Formula & Space group & Case & Method & Result & expt. \\
\hline
2H-gallium(II) sulfide & - & - & r2SCAN+D4 & bulk modulus 34 GPa & bulk modulus = 37 GPa \\
In2 S8 Zn5 & I-4m2, no. 119 & - & r2SCAN & bulk modulus 59 GPa & - \\
defect chalcopyrite HgGa2S4 & I-4 & - & DD-r2SCANH with spin-orbit coupling & calculated bandgap 3.01 eV & band gap = 2.84 eV (defect chalcopyrite, 298 K) \\
(0001)-oriented C2 Ga1 Nb4 surface & P6$_{3}$/mmc, no. 194 & - & r2SCAN & workfunction 4.65 eV & - \\
CaZnF4 & I41/a & - & HSEsol & calculated bandgap 7.70 eV & - \\
Cu16Fe8SbSi7Se32 & C2 & - & HSE06 & calculated bandgap 0.56 eV & - \\
rutile-type rhodium dioxide & - & neutral oxygen vacancy & r2SCAN & change in total cell magnetization due to one vacancy -1.63 μ_B & - \\
Ba1 P2 Sn2 & R-3m, no. 166 & - & r2SCAN+rVV10 & formation energy from the elements -0.61 eV atom⁻¹ & - \\
Au9 N1 O11 Si2 & P1, no. 1 & - & r2SCAN & formation energy from the elements -0.62 eV atom⁻¹ & - \\
sulvanite-type copper vanadium telluride & P-43m, no. 215 & - & r2SCAN+rVV10 & ε$_{s}$ 11.4 & - \\
(111)-oriented Ge1 Zr3 surface & P4$_{2}$/n, no. 86 & - & r2SCAN & workfunction 3.82 eV & - \\
ordered MgSe$_{0.5}$S$_{0.5}$ & I-42d, no. 122 & - & HSE06 & calculated bandgap 3.96 eV & - \\
tetragonal zirconium oxysulfide & - & - & r2SCAN+rVV10 & cell volume per atom 13.7 Å^3/atom & ZrOS (P213): volume = 15.40 Å³/atom (diffraction) \\
(112)-oriented Bi2 Ni2 Pr1 surface & P4/nmm, no. 129 & - & RPBE & RPBE ΔE$_{ads}$(*H) -0.212 eV; DFT-RPBE CO adsorption energy -1.46 eV; H adsorption energy minus CO adsorption energy (RPBE) 1.25 eV & - \\
Cr1 Li8 Mg7 O16 Rb8 & P1, no. 1 & - & r2SCAN & bulk modulus 52 GPa & - \\
Ag2 Mg1 O4 Si1 & I-4, no. 82 & - & HSE06 & cell volume per atom 13.1 Å^3/atom & - \\
Al1 In2 Sb3 & I-4m2, no. 119 & interstitial oxygen atom & the study of a defect (r2SCAN+rVV10, against HSE06's band edges) & defect formation enthalpy at mid-gap E$_{F}$ under the growth conditions most favourable to the defect 2.90 eV; formation energy of the interstitial with the Fermi level at midgap, referenced to the pure element -2.39 eV & - \\
(-111)-oriented Al4 W11 surface & P-1, no. 2 & - & r2SCAN & workfunction 4.51 eV & - \\
Ga35 N36 V1 & P3m1, no. 156 & - & r2SCAN & crystal density 6.06 g cm⁻³; formation energy ΔE$_{cp}$ relative to the most competing phases 20 meV atom⁻¹; cohesive energy E$_{c}$ 4.49 eV atom⁻¹ & - \\
antiperovskite Sc$_{3}$PbB & - & - & r2SCAN+rVV10 & magnetic moment per atom 0.00 μB/atom & - \\
distrontium germanide & Fm-3m, no. 225 & - & r2SCAN & formation energy from the elements -0.64 eV atom⁻¹ & - \\
Cs2 Ga1 Li3 O4 & Ibam, no. 72 & - & r2SCAN & formation energy from the elements -1.92 eV atom⁻¹ & - \\
(0001)-oriented In1 Li5 Sn1 surface & R3m, no. 160 & - & RPBE & RPBE ΔE$_{ads}$(*O) -1.16 eV; DFT-RPBE CO adsorption energy -0.50 eV; O adsorption energy minus CO adsorption energy (RPBE) -0.66 eV & - \\
Al1 Cu5 Pd4 & P4/mmm, no. 123 & - & r2SCAN & shear modulus 37 GPa; Young's modulus 104 GPa & - \\
Ga1 O1 Y3 & Cmcm, no. 63 & - & r2SCAN & largest local moment 0.11 μ_B; saturation magnetization 0.00 T; magnitude of the spin polarization at the Fermi level 0.00 % & - \\
(201)-oriented ordered Zr$_{0.5}$Ti$_{0.5}$Zn surface & P4/mmm, no. 123 & - & r2SCAN & workfunction 3.88 eV & - \\
H1 Sc1 Sn1 & P-6m2, no. 187 & - & r2SCAN & cell volume per atom 16.3 Å^3/atom & - \\
C2 Er4 O1 & R-3m, no. 166 & - & r2SCAN+D4 & sliding barrier ΔE$_{slide}$ 6.44 meV Å⁻²; energy barrier for interlayer sliding at the more resistant gap if two exist 6.44 meV Å⁻² & - \\
In1 O9 V3 & C2/c, no. 15 & - & r2SCAN & crystal density 3.14 g cm⁻³; formation energy ΔE$_{cp}$ relative to the most competing phases 2 meV atom⁻¹; cohesive energy E$_{c}$ 5.61 eV atom⁻¹ & - \\
(11-20)-oriented Cd1 Ga1 Sb1 Te1 surface & R3m, no. 160 & - & r2SCAN+rVV10 & semilocal electron affinity χ = E$_{vac}$ − E$_{C}$ 4.41 eV; ionization energy (IE) calculated with a semilocal XC functional 4.89 eV & - \\
Bi1 In1 S2 & R-3m, no. 166 & neutral indium vacancy, In-rich growth conditions & r2SCAN & formation energy 0.46 eV & - \\
GaAlSb2 & P-4m2 & interstitial P & the study of a defect (r2SCAN+rVV10, against HSE06's band edges) & defect formation enthalpy at mid-gap E$_{F}$ under the growth conditions most favourable to the defect 3.14 eV; formation energy of the interstitial with the Fermi level at midgap, referenced to the pure element 2.16 eV & - \\